{"formula": "Na2Ti2As2O", "sg": "I4/mmm", "xc": "RPBE", "formation energy [eV per atom]": -1.17}
{"formula": "PdSe", "sg": "P42/mbc", "xc": "PBE", "formation energy [eV per atom]": -0.33}
{"formula": "LaPt", "sg": "Cmcm", "xc": "r2SCAN, corrected for spin-orbit coupling", "formation energy [eV per atom]": -1.24, "experiment": "formation enthalpy = -1.03 eV/atom (298 K, high temperature calorimetry)"}
{"formula": "C40 tantalum disilicide", "xc": "SCAN", "formation energy [eV per atom]": -0.41, "experiment": "formation enthalpy = -119.3 kJ/mol (298 K)"}
{"formula": "NaCl-type lanthanum monosulfide", "xc": "r2SCAN", "formation energy [eV per atom]": -2.42, "experiment": "formation enthalpy = -456 kJ/mol (298 K)"}
{"formula": "RbAuI3", "sg": "C2/m", "xc": "HSEsol", "formation energy [eV per atom]": -0.74}
{"formula": "MgZn2-type HfMn2", "xc": "vdW-DF-cx", "formation energy [eV per atom]": -0.30, "experiment": "formation enthalpy = -60.9 kJ/mol (powder, high-temperature direct synthesis calorimetry)"}
{"formula": "YVO4", "sg": "I41/amd", "xc": "PBE", "formation energy [eV per atom]": -3.05}
{"formula": "orthorhombic calcium chloride", "sg": "Pnnm", "xc": "revPBE", "formation energy [eV per atom]": -2.37, "experiment": "formation enthalpy = -190 kcal/mol"}
{"formula": "EuZn2P2", "sg": "P-3m1", "xc": "revPBE", "formation energy [eV per atom]": -0.72}
{"formula": "Cs5P5Se12", "sg": "P-4", "xc": "RPBE", "formation energy [eV per atom]": -0.60}
{"formula": "rhombohedral bismuth triiodide", "xc": "HSEsol", "formation energy [eV per atom]": -0.50, "experiment": "formation enthalpy = -150 kJ/mol (298 K)"}
{"formula": "ordered Ba0.9Sr0.1TiO3", "sg": "P4", "xc": "r2SCAN", "formation energy [eV per atom]": -3.41}
{"formula": "rutile GeO2", "sg": "P42/mnm", "xc": "revPBE", "formation energy [eV per atom]": -1.40, "experiment": "formation enthalpy = -580.1 kJ/mol, or -2.004 eV/atom (298.15 K)"}
{"formula": "Ce3Al", "sg": "P63/mmc", "xc": "revPBE", "formation energy [eV per atom]": -0.17, "experiment": "formation enthalpy = -0.239 eV/atom (298 K)"}
{"formula": "monoclinic lanthanum phosphate", "xc": "PBE", "formation energy [eV per atom]": -3.02, "experiment": "formation enthalpy = -1994 kJ/mol (powder, 298 K, oxide melt solution calorimetry)"}